First-principles data

CuAl2 (space group No. 65); PBEsol; volume per atom 14.3 Å^3/atom; vs experiment: CuAl2 (I4/mcm): volume = 14.96 Å³/atom (diffraction)
Ba2FeTaO6 (space group Fm-3m); PBEsol; volume per atom 13.2 Å^3/atom
KFeSSe (space group No. 9), +2.4% equibiaxial strain in (001); PBE (remark: not the ground state); volume per atom 27.3 Å^3/atom
argutite (GeO2), under 3 GPa; PET-MAD-S 1.6 (machine-learned potential); volume per atom 9.2 Å^3/atom; vs experiment: GeO2 (P42/mnm) at ambient pressure: volume = 9.20 Å³/atom (diffraction)